Computed values

crystal & space group & system & expt. & method & remark & result \\
\hline
AsCd$_{2}$I & P3m1 & free-standing 2D crystal, 3L & - & PBE+D3(BJ) & - & cleaving energy 0.28 J/m2 \\
Bi3SbTe6 & - & sheet & - & r2SCAN+rVV10 & doubtful & EA 4.23 eV \\
Rb4Au7Sn2 & R-3m & - & - & r2SCAN & - & electronic density of states near the Fermi level (within about 0.4 eV) 0.247 states/eV per atom \\
ordered In$_{0.5}$Ga$_{0.5}$Se & Cm & free-standing 2D crystal, 1-layer-thick film & - & PBE+D3(BJ) & doubtful & ionization energy 5.89 eV \\
AsPd$_{2}$ & P$\bar{6}$2m & - & AsPd2 (Cmc21): volume 14.98 Å³/atom (diffraction) & PET-MAD-S 1.6 (machine-learned potential) & - & volume 15.7 Å^3/atom \\
As$_{2}$In$_{5}$NP$_{2}$ & R3m & (11$\bar{2}$0) slab, 8.3 Å thin film & - & RPBE & - & EA 4.08 eV \\
Si$_{4}$TaTi & C2/m & (100) slab, 13.6 Å thin film & - & PET-OMAD-S (machine-learned potential) & - & surface energy σ 1.45 J/m2 \\
As$_{2}$BIn & P3m1 & neutral As vacancy (3-fold site), cell size N$_{atoms}$ = 36 & - & PBEsol & - & average outward relaxation of the first-neighbor shell around the defect 0.144 angstrom; largest displacement magnitude among host-lattice atoms 2.752 angstrom \\
BrPTi & P3m1 & Si replacing P, substitution level 1/9 & - & HSE06 & - & net spin magnetization integrated over the cell 1 μ_B; largest single-site spin moment (m$_{max}$) 0.149 μ_B \\
Li2CuO2 & Immm & - & - & PBE & - & electronic density of states near the Fermi level (within about 0.2 eV) 0.619 states/eV per atom \\
Sn2ZnO3 & - & neutral O vacancy (next to 1 Sn and 3 Zn) in a sheet, 36-atom cell & - & PBE & doubtful & EA 2.88 eV \\
PbSSeSn & R3m & (11$\bar{2}$0) slab, 4.2 Å thin film & - & PBEsol & - & EA 3.41 eV \\
ordered AlAs$_{0.5}$Sb$_{0.5}$ & P3m1 & - & - & HSE06 & - & computed largest spacing between adjacent energy levels near the Fermi level 1.014 eV; computed gap between the highest occupied and lowest unoccupied levels 1.014 eV \\
CuTe & - & sheet & - & PBE & - & electronic density of states near the Fermi level (within about 0.4 eV) 0.392 states/eV per atom \\
AlN$_{2}$Y & P4/mmm & - & - & PET-OMat-S+D3(BJ) (machine-learned potential) & - & volume 11.9 Å^3/atom \\
GeMgN$_{2}$ & P3m1 & (11$\bar{2}$0) slab, 8.0 Å thin film & - & HSE06 & - & EA 3.74 eV \\
Mo$_{3}$S$_{8}$Ti & P$\bar{6}$m2 & neutral S interstitial, 36-atom host supercell, chemical potentials taken from the elemental phases & - & LDA & doubtful: it includes the strain energy of another functional's geometry & defect formation enthalpy ΔH$_{f}$ 1.39 eV \\
InGa7Se5S3 & - & sheet & - & HSE03 & - & computed energy band gap 2.44 eV \\
STe$_{2}$Zr$_{3}$ & R32 & neutral Te vacancy, 24-atom host supercell, chemical potentials taken from the elemental phases & - & PET-OMat-S (machine-learned potential) & - & defect formation enthalpy ΔH$_{f}$ 3.46 eV \\
Nb$_{2}$O$_{9}$Sr$_{3}$Zr & P$\bar{3}$m1 & - & - & PBE & - & electronic density of states near the Fermi level (within about 0.4 eV) 0.232 states/eV per atom \\
Ge6Si & Cm & Ga substituting for Ge (site 3 of 12), 4.17% Ga & - & PBEsol & - & a 13.26 angstrom; b 3.981 angstrom; lattice constant c 12.01 angstrom; ⟨d⟩ from the doped site to its 4 NNs 2.428 angstrom; volumetric strain based on volume per atom 0.121 % \\
ordered Mg$_{0.25}$Zn$_{0.75}$F$_{2}$ & Immm & - & - & PBEsol & - & electron effective mass 0.46 m₀ \\
zinc blende CdTe & F$\bar{4}$3m & - & volume 34.01 Å³/atom (diffraction) & LDA & - & volume 33.6 Å^3/atom \\
GaLi$_{2}$Rh & F$\bar{4}$3m & (110) slab, 6.3 Å thin film & - & PET-OMat-S (machine-learned potential) & - & surface energy σ 1.00 J/m2 \\
ordered Hf$_{0.5}$Ti$_{0.5}$Si & Pmc2$_{1}$ & (110) slab, 9.0 Å thin film & - & PBE & - & electronic density of states near the Fermi level (within about 0.2 eV) 0.753 states/eV per atom \\
Br$_{4}$Cs$_{2}$Zn & Pnma & Cl replacing Br (site 3 of 3), substitution level 1/16 & - & PBE & - & a 10.41 angstrom; b 7.849 angstrom; lattice constant c 14.06 angstrom; mean dopant–nearest-neighbour distance 2.294 angstrom; volumetric strain based on volume per atom -0.658 % \\
NbS$_{2}$ & - & free-standing 2D crystal & - & PET-MAD-S 1.6 (machine-learned potential) & - & mean in-plane stiffness (2D Young's modulus) 73.66 N/m \\
CoF$_{4}$Mg & Cmmm & (010) slab, 9.9 Å thin film & - & PBEsol & - & largest single-site spin moment (m$_{max}$) 2.640 μ_B \\
Sn2SiGeO8 & Immm & - & - & PBEsol & - & B$_{0}$ 225 GPa \\
LiPO2H2 & C2/m & sheet, 1 layer & - & PBE+D3(BJ) & - & ionization energy 6.30 eV \\
Ge$_{5}$HfN$_{8}$ & Pm & O replacing N (site 1 of 8), substitution level 1/16 & - & PBE & - & energy of substitution -1.23 eV \\
Ag$_{7}$CuO$_{4}$ & R$\bar{3}$m & neutral Ag interstitial, 24-atom host supercell, chemical potentials taken from the elemental phases & - & PBEsol & - & defect formation enthalpy ΔH$_{f}$ 1.07 eV \\